Simulation summary

crystal	space group	case	functional	remark	theoretical band gap [eV]	experimental value
NaInSeTe	C2/m	(100) surface, 4.0 Å film	HSE06@PBE	-	2.94	-
Al2InGa9Se12	P31m, #157	-	PBE0@PBE	-	2.45	-
InGaSSe	Cm, #8	-	vdW-DF2	-	0.69	-
W2Mo2SeTe7	Pm, #6	-	HSE06	-	1.16	-
cubic Ag2O	Pn-3m	(111) surface, 5.4 Å film	LDA	-	0.69	Ag2O (Pn-3m): band gap 1.46 eV (p-type)
CdCl2	R-3m, #166	-	PBE+SOC	-	3.41	band gap 6.4 eV (single crystal, near-normal-incidence reflectance)
BiSbSeTe2	R3m	sheet, 2 layers	rSCAN	-	0.61	-
In2AlSb3(11-20)	P3m1, #156	9.1 Å film	PBEsol	-	0.74	-
MoPI	P63mc	sheet, 1 layer	PBE+D3(BJ)	-	0.00	-
ε-Fe(0001)	-	7.7 Å film	LDA	doubtful	0.00	bulk Fe (Im-3m): band gap 0 eV (a metal, no gap)
ZnPb	Pm-3m, #221	-	r2SCAN	-	0.00	-
Nb2Co2SnPb	P-4m2, #115	-	PBE	-	0.98	-
EuB6	Pm-3m	-	PBE+D3(BJ)+U	-	0.00	-
InBr	Cmcm, #63	two-dimensional crystal, 3 layers	HSE06@PBE	-	1.75	InBr (Cmcm): band gap 2.13 eV (an indirect exciton gap, at 2 K, by wavelength-modulated absorption, on a single crystal)
AgCoO2	R-3m, #166	-	r²SCAN0	-	3.83	-
rosiaite (PbSb2O6)	-	(11-20) surface plane, 5.4 Å film	HSE06@PBE	-	3.94	bulk PbSb2O6 (P-31m): band gap 3.54 eV (powder, UV-vis diffuse reflectance)
Si3C2Ge(100)	Imm2, #44	9.4 Å film	PBEsol	-	0.51	-
ZnSe	-	(10-10) slab, about 10 Å thick	HSE06	-	2.85	-
MoReSe4	-	two-dimensional crystal	LDA	-	0.00	-
Al4P2AsSb	Pmm2	-	PBEsol	-	0.45	-
InVO4	I41/a, #88	-	HSEsol	-	3.03	-
Al4N3P(11-20)	P3m1, #156	4.9 Å film	r2SCAN	-	1.86	-
Si2GeC	P-4m2, #115	-	PBEsol	-	0.00	-
LiZn3(0001)	P63/mmc, #194	4.4 Å film	LDA	-	0.00	-